First-principles data

According to PET-OMAD-S (machine-learned potential), Mg1 Sr1 Te4 (P2₁/c, No. 14) has a B_0 of 33 GPa.
Experiment gives Sn (I4/mmm) a bulk modulus of 56.65 GPa (body-centered tetragonal, high-pressure phase, extrapolated to zero pressure, diamond anvil XRD). At the PBEsol level, bct tin (I4/mmm, No. 139) shows a B_0 of 56 GPa.
When InTe (I4/mcm) is measured, the bulk modulus is 28.7 GPa (high-pressure diffraction). At the PBE+D3 level, indium monotelluride (R3m, No. 160) shows a B_0 of 22 GPa.
According to PBE, Al1 Bi1 Ga1 Sb1 (Pmm2, No. 25) has a B_0 of 42 GPa.
At the EAM (force field) level, Ag1 Cu2 Ni1 (R3̄m, No. 166) shows a B_0 of 115 GPa.
At the SevenNet-l3i5 (machine-learned potential) level, Ag1 Al2 Cu2 (R3m, No. 160) shows a B_0 of 114 GPa.
According to PET-MAD-S 1.6 (machine-learned potential), NbTaSiGe (Pmmm) has a B_0 of 159 GPa.
At the MACE-MPA-0 (machine-learned potential) level, In5PAs4 (I-4) shows a B_0 of 57 GPa.
At the MACE-MPA-0 (machine-learned potential) level, Hg1 O6 Pt3 (Cmmm, No. 65) shows a B_0 of 178 GPa.
At the MACE-MPA-0 (machine-learned potential) level, Al9 Nb1 Ti2 (C2/m, No. 12) shows a B_0 of 137 GPa.
According to MACE-MPA-0 (machine-learned potential), Au3 Fe2 (I4/mmm, No. 139) has a B_0 of 142 GPa.
In experiments on BaTe (Fm-3m), the bulk modulus is 29.4 GPa (high-pressure x-ray diffraction). According to PBE, rock-salt barium telluride (Fm3̄m, No. 225) has a B_0 of 29 GPa.
According to PBE, C1 Hf1 N1 Zr1 (P4/mmm, No. 123) has a B_0 of 247 GPa.
When GaP (zincblende, F-43m) is measured, the bulk modulus is 88.7 GPa. According to PBEsol, wurtzite gallium phosphide has a B_0 of 84 GPa.
At the LDA level, YScGa2N4 (P2/m) (on the lattice of YScAl2N4) shows a B_0 of 263 GPa.
At the PET-OMat-S (machine-learned potential) level, VCr (Pm-3m) shows a B_0 of 206 GPa.
According to PBEsol, Li2BiNbO6 (R-3) has a B_0 of 127 GPa.
Experiment gives TiO2 (rutile, P42/mnm) a bulk modulus of 222 GPa (298 K). At the rigid-ion Morse (force field) level, pyrite titanium dioxide shows a B_0 of 239 GPa.
Experimentally, ZnS (Fm-3m) has a bulk modulus of 85 GPa (high-pressure phase, powder, isothermal, extrapolated to zero pressure, derivative assumed 4, static compression). At the CHGNet 0.3.0 (machine-learned potential) level, rock-salt ZnS (Fm-3m) shows a B_0 of 88 GPa.
At the MACE-MPA-0 (machine-learned potential) level, Si8 Ta1 W3 (I4/mmm, No. 139) shows a B_0 of 288 GPa.
At the r2SCAN+rVV10 level, Ru3 W1 (Pm3̄m, No. 221) (in the unit cell of NbRu₃) shows a B_0 of 301 GPa.
According to PET-OMAD-S (machine-learned potential), Bi3 In1 Se1 Te5 (Cm, No. 8) has a B_0 of 32 GPa.
In experiments on CeSn3 (Pm-3m), the bulk modulus is 54 GPa. According to PET-OMat-S (machine-learned potential), CeSn3 (Pm-3m) has a B_0 of 59 GPa.
Experimentally, unstrained Mg2Ge (Fm-3m) has a bulk modulus of 54.6 GPa (Voigt average from measured stiffnesses). According to r2SCAN, antifluorite magnesium germanide (in the unit cell of Mg₂Si) (remark: doubtful) has a B_0 of 60 GPa.